Simulation summary

* (001)-oriented AgGaOS surface in P21/c, 8.7 Å film: hybrid DFT (HSE06) calculated smallest direct gap 2.973 eV
* VN (vanadium nitride) in I41md, (110) facet, 6.6 Å film: DFT (LDA) (remark: doubtful: the gap is so narrow that the bands may be crossed or inverted) calculated smallest direct gap 0.192 eV
* Cs2RbScF6 in Fm-3m, (110) surface, 9.9 Å film: DFT (LDA) calculated smallest direct gap 5.636 eV
* (100)-oriented Pb4SnSSe4 surface in I4/m, 19.1 Å film: N12-SX calculated smallest direct gap 1.317 eV
* Li4CaSb2 in R-3m: DFT (PBEsol) calculated smallest direct gap 1.594 eV
* HfGeO4 (hafnium germanate) in P4/nbm, (100) facet, 7.6 Å film: r2SCAN+D3(BJ)-ATM calculated smallest direct gap 4.357 eV
* In7GaSe8 in R3m: r2SCAN+D3(BJ) calculated smallest direct gap 0.854 eV
* Bi2Se2Te in R3m: HISS calculated smallest direct gap 0.965 eV, hole effective mass (harmonic mean over directions) 0.293 mₑ [measured: Bi2Se2Te (alloy, R-3m): band gap 0.25 eV (ARPES at 10-80 K)]
* Ga2Si2O7 in P21/c: HSEsol calculated smallest direct gap 5.738 eV
* Sn2Se3Te in Pmn21, nanosheet, 2 layers: BEEF-vdW (remark: doubtful: the gap is so narrow that the bands may be crossed or inverted) calculated smallest direct gap 0.072 eV
* (10-10)-oriented AlGeO3 surface in P-31m, 8.4 Å film: MS-PBEl calculated smallest direct gap 3.513 eV
* (11-20)-oriented Cs2KI3 surface in P-3m1, 10.5 Å film: hybrid DFT (HSE06) calculated smallest direct gap 4.421 eV
* (100)-oriented Pb2AuI7 surface in P-1, 12.9 Å film: DFT (r2SCAN) calculated smallest direct gap 1.219 eV
* Ca3W2N6, (101) surface slab, about 8 Å thick (on the ordered crystal's own axes): HISS calculated smallest direct gap 2.087 eV
* α-magnesium chloride, nanosheet, 2 layers: evGW0@PBEsol (remark: doubtful) calculated smallest direct gap 9.264 eV [measured: bulk MgCl2 (R-3m): band gap 9.2 eV]
* HgZn2SSe2 in Cm, (010) surface, 4.0 Å film: hybrid DFT (HSE06) calculated smallest direct gap 2.875 eV
* Mg2GeSiN4 in Pmn21: DFT (r2SCAN) calculated smallest direct gap 3.068 eV
* (11-20)-oriented YAgSe2 surface in P-3m1, 12.1 Å film: HISS calculated smallest direct gap 2.870 eV
* (11-20)-oriented MgHg2ZnTe4 surface in R3m, 6.8 Å film: vdW-DF-cx calculated smallest direct gap 1.546 eV
* GeO2 (germania) in Pna21, (010) facet, 14.3 Å film: DFT (PBEsol) calculated smallest direct gap 2.182 eV [measured: bulk GeO2 (rutile, P42/mnm): band gap 4.6 eV]
* OsBiSe in P21/c: rev-vdW-DF2 calculated smallest direct gap 0.855 eV
* BaCrO4 (barium chromate) in Cmcm, (001) facet, 11.9 Å film: TASK calculated smallest direct gap 3.157 eV [measured: bulk BaCrO4 (Pnma): band gap 2.63 eV]
* K2CdGeSe4, (100) surface slab, about 8 Å thick (on the ordered crystal's own axes), with Te for the outermost Se: DFT (LDA) calculated smallest direct gap 1.411 eV
* RbKCdO2 in I4mm: hybrid DFT (HSE06) calculated smallest direct gap 2.992 eV